Calculated properties

| Compound | Symmetry | System | Method | Remark | Calculated lowest direct band-gap energy E_dir [eV] | experiment |
|---|---|---|---|---|---|---|
| stibnite antimony sulfide | - | isolated sheet, 1 layer | DFT-LDA | - | 1.293 | bulk Sb2S3 (Pnma): smallest direct gap 1.72 eV (single crystal, direct, optical absorption) |
| HgZnSe2 | P3m1 | (11-20) surface, 8.3 Å film | HSE | - | 2.073 | - |
| AlAs | - | (110) film, about 8 Å thick, with P for the outermost As | HSE | - | 2.368 | - |
| rutile stannic oxide | - | - | vdW-DF-cx | - | 0.226 | band gap 3.8 eV (rutile, powder, UV-vis-NIR diffuse reflectance) |
| alpha-cristobalite silicon dioxide (001) | - | 5.2 Å film | HSE06@PBE | - | 5.264 | bulk SiO2 (P42/mnm): optical gap 8.75 eV (single crystal, 290 K, optical absorption threshold) |
| 3C-silicon carbide | - | - | GGA-PBE | - | 4.549 | smallest direct gap 6.0 eV (cubic, 300 K) |
| rock salt strontia (001) | No. 225 | 15.6 Å film | LAK | - | 2.752 | bulk SrO (NaCl structure, Fm-3m): smallest direct gap 5.79 eV (2 K, at X) |
| diaspore (HAlO2) | Pnma | (010) surface, 5.7 Å film | GGA-PBE | - | 4.443 | - |
| SnGe₂S₃ (112̄0) | No. 156 | 3.8 Å film | GGA-PBE | - | 1.486 | - |
| LiH | Fm-3m | (001) surface, 10.1 Å film | revPBE | - | 2.939 | - |
| ordered InSe₀.₅S₀.₅ | No. 160 | isolated sheet, 3 layers | DFT-LDA | - | 0.856 | - |
| polar orthorhombic hafnia (100) | No. 29 | 5.3 Å film | GGA-PBE | - | 4.110 | bulk HfO2 (monoclinic, P21/c): smallest direct gap 5.61 eV (powder, 300 K, diffuse reflectance) |
| antifluorite magnesium germanide (111) | No. 225 | 11.1 Å film | HSE06@PBE | - | 1.231 | bulk Mg2Ge (fluorite, Fm-3m): smallest direct gap 1.6 eV (Γ15 to Γ1 transition, from optical spectra) |
| hafnium silicon selenide (HfSiSe) | No. 129 | (100) surface plane, 3.6 Å film | revPBE | doubtful: the gap is so narrow that the bands may be crossed or inverted | 0.076 | - |
| MgZn₂O₃ (magnesium zinc oxide) | No. 44 | (010) surface plane, 9.8 Å film | HSE | - | 3.365 | MgZn2O3 (alloy, P63mc): band gap 3.99 eV (film, optical transmission) |
| w-boron nitride | No. 186 | - | GLLB-SC | - | 10.88 | BN (hexagonal (h-BN), P63/mmc): smallest direct gap 6.4 eV (film, 300 K, photocurrent spectroscopy) |
| SnGeO4 | Cmmm | (010) surface, 13.3 Å film | HSE06@PBE | - | 2.345 | - |
| Si3H | - | sheet | DFT-LDA | - | 1.700 | - |
| HfSiC2 | P3m1 | - | HSE06@PBE | - | 1.668 | - |
| NbTaAsP (010) | No. 44 | 3.4 Å film | rev-vdW-DF2 | doubtful: the gap is so narrow that the bands may be crossed or inverted | 0.033 | - |
| ordered In₀.₅Al₀.₅N (112̄0) | No. 156 | 8.2 Å film | PBE0@PBE | - | 2.835 | In0.5Al0.5N (alloy, wurtzite, P63mc): optical gap 2.56 eV (film, sputtered on sapphire, degenerate n-type 10^20-10^21 cm-3, Burstein-Moss shifted) |
| ordered Cd₀.₅Zn₀.₅S (112̄0) | No. 160 | 5.9 Å film | r²SCAN | - | 2.459 | - |
| InCu3O2 | R-3m | (0001) surface, 13.0 Å film | RPBE | - | 0.301 | - |
| rock salt silver(I) chloride | No. 225 | - | GGA-PBEsol | - | 3.059 | smallest direct gap 5.15 eV |